Calculated properties

Q: What does rVV10 give for As14In2Te19 (P1) (near configuration)?
A: The shortest In···In pair distance d_min is 3.219 angstrom.

Q: What does PET-OMat-S (machine-learned potential) give for Sr4Pd2LiCuAs4 (Imm2)?
A: The shear sound speed (polycrystalline) is 2.265 km/s and the Debye temperature (elastic) is 261.1 K.

Task: estimate the r2SCAN+D3(BJ) result for sulfur-site phosphorus (P_S) (site 2 of 2) in Cd5OS4 (I-4m2) (1 out of 12) (remark: doubtful).
Answer: theoretical maximum bandgap in the neighbourhood of the Fermi energy 0.329 eV

Task: estimate the SevenNet-0 (machine-learned potential) result for oxygen-site sulfur (S_O) in cubic perovskite strontium metasilicate (1 out of 24).
Answer: substitution energy E_sub 4.00 eV

Task: estimate the HSE06 result for the (11-20) surface of ScHf2Zr4 (R-3m) (6.4 Å film).
Answer: theoretical energy gap 0.00 eV

Task: estimate the PBEsol+D3 result for the (010) surface plane of silver indium selenide (Pna21) (12.8 Å thick).
Answer: theoretical energy gap 0.77 eV
Experimentally, bulk AgInSe2 (I-42d) has a band gap of 1.2 eV (powder, optical band gap).

Task: estimate the r²SCAN result for a 2D slab of ordered BiSbS1.5Te1.5.
Answer: unit cell dimension a 4.155 angstrom, cell parameter along the b axis 7.110 angstrom and separation of the outermost nuclei along the surface normal 7.740 angstrom

Q: What does PBEsol give for TmH3 (P63/mmc)?
A: The formation energy from the elements is -0.51 eV/atom.

Q: What does MACE-MPA-0 (machine-learned potential) give for a neutral nickel monovacancy (V_Ni) (site 1 of 2) in NbNi2 (P63/mmc) (Ni-rich environment, 36 atoms per supercell)?
A: The defect formation energy is 1.64 eV.

Q: What does LDA give for CuInCr4S8 (F-43m)?
A: The max. atomic spin moment ms is 3.219 μB.
Experiment gives it an ordered moment of 2.54 μB (A-site ordered spinel (breathing pyrochlore), for Cr, 2 K, powder neutron diffraction).

Q: What does PBEsol give for ScHf2NiCu2Al3 (Amm2)?
A: The Debye temperature (elastic) is 375.3 K.

Task: estimate the r2SCAN+D3(BJ) result for the (100) surface of Sc2Cu2Zn3 (C2/m) (12.5 Å film).
Answer: γ_surf 1.80 J m-2

Task: estimate the LDA result for the (010) surface plane of Ti2VSi2Ge (Cmmm) (12.8 Å thick).
Answer: theoretical energy gap 0.00 eV

Q: What does N12 give for ordered Cd0.2Zn0.8O (I-4)?
A: The mean atomic volume is 12.6 Å³/atom.

Task: estimate the HSE06+D3(BJ) result for a sheet of UO2Br (Cmcm) (1 layer).
Answer: valence band maximum below the vacuum level 7.77 eV

Q: What does PBEsol give for Y3Pt2Ga4 (C2/m)?
A: The average DOS within approximately ±0.2 eV of the Fermi level is 0.370 states/eV per atom.